First-principles data

Crystal & Symmetry & Case & Method & Remark & Result & lab value \\
\hline
Mo3Rh2Ni & P-6m2 & - & HSEsol & - & computed E_gap 0.00 eV & - \\
ordered Al0.75In0.25N & #215 & - & HSE06 & - & computed E_gap 3.76 eV & - \\
SBr & Aea2 & at 4 GPa & r2SCAN+D3(BJ) & - & cell volume per atom 23.5 Å³/atom & SBr (Aea2) at ambient pressure: volume = 30.02 Å³/atom (diffraction) \\
ordered Ba0.75Sr0.25O & #65 & - & LDA & - & cell volume per atom 19.2 Å³/atom & - \\
ordered NaAl0.5Ga0.5S2 & #82 & - & PBEsol & - & bulk modulus B 36 GPa & - \\
Zr2MoPt & #225 & - & HSE06 & - & bulk modulus B 181 GPa & - \\
Zr7In & #225 & - & PBEsol & - & cell volume per atom 22.0 Å³/atom & - \\
RbNa2H3 & #71 & uniaxial [001] strain of +1.5% & LDA & without LO-TO splitting & highest optical phonon frequency at Γ 906 cm⁻¹ & - \\
Li4CuPBrCl & #44 & - & GW (G₀W₀@r2SCAN) & - & computed E_gap 2.18 eV & - \\
VMo2Co9 & #164 & - & PBEsol & - & E_form -0.11 eV/atom & - \\
NaLi2LaP2 & #164 & - & r2SCAN & - & isotropic average of the lattice thermal conductivity tensor at room temperature 3.045 W m-1 K-1; κ_ph(300 K) perpendicular to the c axis 3.642 W m-1 K-1; lattice thermal conductivity κ_L along c at room temperature 1.851 W m-1 K-1; Tr(κ_L)/3 at room temperature with zero isotopic mass variance 3.061 W m-1 K-1 & - \\
ZrTiNSe & P-6m2 & - & MACE-MPA-0 (machine-learned potential) & - & E_form -1.39 eV/atom & - \\